At the BEEF-vdW level, IrNi3Cu6Al2 in P3m1 shows an E_form of -0.12 eV per atom.
According to r2SCAN+rVV10, CoAu₂CuSn₄ in P3m1 has an atomic volume of 19.7 Å³/atom.
At the DFT-LDA level, Sc₂O₃ (scandium oxide) in C2/m shows an atomic volume of 11.5 Å³/atom. Experimentally, Sc2O3 (Ia-3) has a volume of 11.92 Å³/atom (diffraction).
According to GGA-PBEsol, In₄CuO₇ in C2/m has a density of states within about 0.4 eV of the Fermi energy of 0.093 states/eV per atom, an arithmetic mean of the Voigt and Reuss shear moduli of 33.51 GPa, a Young's modulus E in the Hill approximation of 91.25 GPa, a Poisson's ratio (Voigt–Reuss–Hill average) of 0.362, a longitudinal sound velocity v_l (polycrystalline) of 4.897 km/s and a polycrystalline shear wave velocity of 2.280 km/s.
At the r²SCAN level, Pb2ZrSnO6 in Pmm2 (+2% biaxial strain in the (001) plane, other dimensions held) (remark: doubtful) shows a m_h* (harmonic average over directions) of 1.721 m₀.
At the DFT-LDA level, KOsOCl₄ in C2/m shows a density of states within about 0.2 eV of the Fermi energy of 0.926 states/eV per atom and a largest atomic spin magnetic moment of 0.001 μB.
According to PET-OMat-S (machine-learned potential), BiMn2F9 in P-3m1 has a bulk modulus of 78 GPa.
According to rev-vdW-DF2, C₁₀H₂₄P₂O₄ in C2/m (remark: doubtful) has a m_h* (harmonic average over directions) of 2.842 m₀.
According to GGA-PBEsol, Ce₂HfO₆ in P3̄m1 (-3% uniaxial strain along [0001], other dimensions held) has a theoretical band gap of 1.83 eV.
At the HSE06+D3 level, COS (carbonyl sulfide) in R3m shows an atomic volume of 22.9 Å³/atom.
According to r2SCAN-L, La₂NiAl₄Ge₂ in I4/mmm has a density of states within about 0.2 eV of the Fermi energy of 0.522 states/eV per atom.
According to r²SCAN, TiTa2W5 in Pm has an atomic volume of 16.3 Å³/atom.
At the LAK level, Ni₈N in Fm3̄m shows a density of states within about 0.2 eV of the Fermi energy of 0.982 states/eV per atom, a spin polarization ratio near the Fermi energy of -72.61 % and a largest atomic spin magnetic moment of 0.850 μB.
According to r2SCAN+rVV10, ordered Hf₀.₈Zr₀.₂Se₁.₆Te₀.₄ in P3m1 (at 4 GPa) has an atomic volume of 24.0 Å³/atom.
According to MACE-MPA-0 (machine-learned potential), KNaZnO₂ in C2/m has a lowest q = 0 optical phonon frequency ν_opt (minus sign if imaginary) of 79.42 cm⁻¹.
According to DFT-LDA, HfAgGe2 in P4/nmm has an atomic volume of 16.8 Å³/atom.
At the HSE level, lithium niobate-type magnesium titanate (+0.75% uniaxial strain along [1-100]) shows a theoretical band gap of 5.16 eV. In experiments on unstrained MgTiO3 (geikielite, R-3), the band gap is 3.7 eV.
According to r2SCAN+D3(BJ), Hf₂ZrTaS₈ in P3m1 (at 8 GPa) has a cell parameter a of 3.470 Å, a lattice parameter c of 21.66 Å, a density of 6.510 g/cm3, a mean distance to the closest neighbouring atom of 2.486 Å and a mean bond length between the Ta site and its 6 nearest neighbours of 2.469 Å.
At the TASK level, C₆H₁₄F₂N₂O₁₀Sn₂ in P1̄ (remark: doubtful) shows a m_h* (harmonic average over directions) of 2.816 m₀.
At the BLYP level, TaNi7 in Fm-3m shows a total magnetic moment per atom of 0.09 Bohr magnetons per atom.
At the GGA-PBEsol level, NbTiMoCo in P4mm shows a lowest q = 0 optical phonon frequency ν_opt (minus sign if imaginary) of 81.39 cm⁻¹.
According to GGA-PBEsol, In₄SiS₄ in Cc (-1% uniaxial strain along [010]) has a theoretical band gap of 0.58 eV.
At the GGA-PBEsol level, ordered In₀.₅Ga₀.₃₇₅Al₀.₁₂₅As in P4̄m2 (-3% uniaxial strain along [110]) shows an atomic volume of 25.2 Å³/atom.
According to HSEsol, Co₂NiAl in P4/mmm has a density of states within about 0.2 eV of the Fermi energy of 0.255 states/eV per atom, a spin polarization ratio near the Fermi energy of 0.82 % and a largest atomic spin magnetic moment of 1.920 μB.